First-principles data

compound; space group; case; theory; remark; result; measured
YRu; Pm3̄m; -; PBEsol+DMFT; -; "max. long-lived d moment (PM state) 0.086 μ_B; highest instantaneous on-site magnetic moment of the d electrons 1.437 μ_B; quasiparticle mass enhancement factor m*/mb 1.126"; -
rutile-type PdF2; P42/mnm; -; PET-OMat-S (machine-learned potential); doubtful: it relaxed to a cell whose proportions differ from the given one's by over 8%; volume 14.4 Å^3/atom; volume = 13.87 Å³/atom (diffraction)
RuCuZn₂; R3̄m; -; r2SCAN meta-GGA; -; "mass per unit volume 9.309 g/cm3; mean distance to the closest neighbouring atom 2.592 Å; unit cell dimension a 2.693 Å; c-axis length 25.17 Å; smallest separation between any ruthenium atom and another atom 2.649 Å"; -
Ca₂IrAlO₆; C2/m; at the lattice parameters of Ca₂IrGaO₆; DFT-LDA; doubtful: the cells may be in different spin or electronic states, so their differences needn't come from the stated change; DOS within ~0.2 eV of EF 0.661 states/eV per atom; -
WIr2; C2/m; -; r2SCAN meta-GGA; -; volume 14.7 Å^3/atom; -
LiSnNO; Pmmn; -; PET-OMAD-S (machine-learned potential); -; bulk modulus B 105 GPa; -
Zr₂Ti₂C₃N; R3̄m; -; DFT (PBEsol); -; volume 11.2 Å^3/atom; -
LiCu₃ZrTe₄; P4̄3m; [001], [110] shear strain component = +3.6%; PET-OMat-S (machine-learned potential); -; "total energy per atom referenced to zero strain 1.258 meV per atom; shear stress σs 0.475 GPa"; -
FePt₆Pd; P4/mmm; -; PBEsol+SOC; -; net magnetization 0.54 μ_B/atom; -
Al₄B₂N₂As₃P; P1; at 5 gigapascals; evGW0@r²SCAN; -; theoretical energy band gap 0.93 eV; -
SrCaSnO₄; Cmcm; -; r2SCAN meta-GGA; -; theoretical Eg (direct) 3.557 eV; -
ordered Cd₀.₂₅Zn₀.₇₅Se; P4̄m2; -; PBEsol+U; -; theoretical Eg (direct) 0.978 eV; Cd0.25Zn0.75Se (alloy, F-43m): band gap = 2.46 eV (film, 15 K, photoluminescence)
CsRbOsO₄; I4̄; -; SCAN+rVV10; -; volume 25.9 Å^3/atom; -
cubic double perovskite Ba₂FeMoO₆; -; -; SOGGA; -; net magnetization 0.40 μ_B/atom; saturation moment per atom = 0.37 μB (polycrystal, 8 K, SQUID magnetometry)
CAl₄Cl₆O; R3m; -; DFT-LDA; doubtful; hole eff. mass (directional harmonic avg.) 1.400 m0; -
Fe2Pt5Zn; I4/mmm; spins alternating (100) planes; r2SCAN meta-GGA; -; "mass per unit volume 16.60 g/cm3; mean distance to the closest neighbouring atom 2.656 Å"; -
Ti₅MoRu₄; P4/mmm; [001], [110] shear strain component = +3%; DFT (PBEsol); -; "DOS within ~0.2 eV of EF 0.548 states/eV per atom; total energy per atom referenced to zero strain 3.106 meV per atom; shear stress σs 2.372 GPa"; -
CuCrTe₂; R3̄m; at 6 gigapascals; HSE06 hybrid DFT; doubtful: it relaxed to a cell whose proportions differ from the given one's by over 8%; volume 24.8 Å^3/atom; -
4H-Ge; -; [0001], [112̄0] shear strain component = +4.5%; PBEsol0; -; theoretical Eg (direct) 0.925 eV; -
C22H12S4; P-1; at 1 GPa; MS0; doubtful; hole eff. mass (directional harmonic avg.) 3.637 m0; -
LiNbCoAl; F4̄3m; -0.8% [110] uniaxial strain; DFT (PBEsol); -; volume 12.8 Å^3/atom; -
Cd₂Hg₄S₃Se₃; Cm; (100)-plane biaxial strain: -1.6%; HSE06 hybrid DFT; -; theoretical energy band gap 0.54 eV; -
UPtPb; P-62m; -; DFT (PBEsol); -; theoretical energy band gap 0.00 eV; -
AgCd₂AlSe₄; Cm; -1.5% [100] uniaxial strain; PET-OMat-S (machine-learned potential); -; "total energy per atom referenced to zero strain 0.843 meV per atom; σ (uniaxial, tension positive) -0.630 GPa"; -
purple plague (AuAl₂); -; (111)-plane biaxial strain: -1%; SCAN; -; "DOS within ~0.2 eV of EF 0.289 states/eV per atom; mean Fermi velocity ⟨vF⟩ 11.20 10⁵ m/s; total energy per atom referenced to zero strain 2.619 meV per atom; average in-plane stress (σxx + σyy)/2 (tensile > 0) -2.237 GPa"; -
Fe₃Co₄Mn₃; P3m1; at the lattice parameters of Fe₃Co₄Pd₃; DFT (PBEsol); doubtful; theoretical energy band gap 0.00 eV; -
InSbSeTe₂; R3̄m; ordered R3̄m structure with 33% unlike-atom pairs; r²SCAN+D3(BJ); -; hole eff. mass (directional harmonic avg.) 0.427 m0; -
BaIrPb; P4/nmm; -; DFT-LDA; -; volume 27.5 Å^3/atom; -
La4Al2O; I4/mmm; -; mBEEF; -; DOS within ~0.2 eV of EF 0.601 states/eV per atom; -
FeO4; C2/c; at 1.5 GPa; r²SCAN+D3(BJ); doubtful: two programs disagree under rev-vdW-DF2; volume 11.9 Å^3/atom; -
Zr₂Nb₃Fe; P6₃/mmc; -; DFT (PBE); -; "unit cell dimension a 5.631 Å; c-axis length 8.239 Å"; -
Si; C2/m; +3.6% biaxial strain in the (010) plane, other dimensions held; DFT (PBEsol); -; theoretical Eg (direct) 0.886 eV; unstrained Si (Fd-3m): smallest direct gap = 3.4 eV (300 K)